Calculated properties

## Sb2SeTe2, 2D sheet, uniaxial strain εxx = -1.5%, x ∥ shortest lattice vector
DFT (r2SCAN) results
hole mass (harmonic mean over directions): 0.269 m_e
energy relative to the unstrained cell: 1.361 meV/atom
uniaxial stress, positive in tension: -0.950 N/m

## AuCu6 (R-3m, No. 166)
DFT (PBEsol) results
energy of formation: 0.06 eV/atom

## CuBiO2 (Immm, No. 71)
DFT (PBEsol) results
hole mass (harmonic mean over directions): 1.298 m_e

## Ag5BiS4 (Cmc21, No. 36)
MACE-MPA-0 (machine-learned potential) results
energy of formation: -0.12 eV/atom

## ZnCdP2S6, 2D sheet, biaxial in-plane strain ε = +1%
DFT (PBE) results
electron affinity: 4.33 eV

## LiSbHf2O6 (I-42m, No. 121), at 4 GPa
DFT (PBE) results
hole mass (harmonic mean over directions): 1.238 m_e

## HfSTe (P3m1, No. 156), [11-20] axis strained uniaxially by +1%
AM05 results
calculated band gap: 0.00 eV

## CuAu-ordered Ga0.5Al0.5N
DFT (PBEsol) results
volume: 11.1 Å³/atom

## orthorhombic CsPbBr3 (Pnma, No. 62)
DFT (LDA) results
volume: 34.4 Å³/atom
lab value: volume = 39.83 Å³/atom (diffraction)

## Sn3Zr3C4Ge2 (P3m1, No. 156)
rev-vdW-DF2 results
density: 5.837 g/cm³
mean distance to the nearest neighbour: 2.267 Å
lattice constant a: 3.676 Å
lattice constant c: 20.02 Å
mean distance from the Zr site to its first shell of neighbours: 2.209 Å

## SrAl2SnO6 (Imm2, No. 44)
DFT (PBE) results
energy of formation: -2.44 eV/atom

## NbVWO8 (Cm, No. 8)
DFT (PBEsol) results
hole mass (harmonic mean over directions): 2.166 m_e

## SnSi2 (Imm2, No. 44)
DFT (PBE) results
longest distance from Sn to its first shell of neighbours: 2.627 Å

## SnSi3Ge4 (Pmm2)
DFT (LDA) results
calculated band gap: 0.17 eV

## Sn2PbSeTe2 (P3m1, No. 156)
DFT (r2SCAN) results
remark: doubtful
mean distance to the nearest neighbour: 3.103 Å
lattice constant c: 10.94 Å

## Tl2Y2S3O (Pm, No. 6), in the unit cell of K2Y2S3O
DFT (PBE) results
hole mass (harmonic mean over directions): 0.448 m_e

## ordered Ge0.375Si0.625 (P3m1, No. 156)
revPBE results
remark: doubtful: it includes the strain energy of another functional's geometry
energy of formation: 0.03 eV/atom

## Cu2GaAlO4 (C2/m), -1.5% biaxial strain in the (001) plane, other dimensions held
PET-OMat-S (machine-learned potential) results
energy relative to the unstrained cell: 7.186 meV/atom
mean in-plane stress, positive in tension: -7.315 GPa

## AgBSi (P63/mmc, No. 194)
MACE-MPA-0 (machine-learned potential) results
remark: doubtful: it relaxed to a cell whose proportions differ from the given one's by over 8%
energy of formation: 0.36 eV/atom

## CsCl-type MgTl, (001) biaxial strain, ε∥ = +1.5%, ε⊥ = 0
DFT (PBEsol) results
remark: doubtful
energy relative to the unstrained cell: 2.886 meV/atom

## Bi2Si3O9 (P63/m, No. 176)
PBE+D3 results
volume: 14.2 Å³/atom

## 3R-CaSi2 (R-3m, No. 166), (0001) biaxial strain, ε∥ = +2.4%, ε⊥ = 0
PET-OMat-S (machine-learned potential) results
lowest optical phonon at the zone centre (negative if imaginary): 147.2 cm⁻¹

## SnMo3Se8 (Imm2, No. 44)
GFN1-xTB (tight binding) results
volume: 20.3 Å³/atom

## Co7NiSi8 (R3, No. 146)
PET-OMat-S (machine-learned potential) results
shear modulus (Hill average): 111.2 GPa
Young's modulus (Hill average): 285.2 GPa
elastic constant C11: 373.1 GPa
elastic constant C12: 144.1 GPa
elastic constant C13: 140.2 GPa
elastic constant C33: 373.4 GPa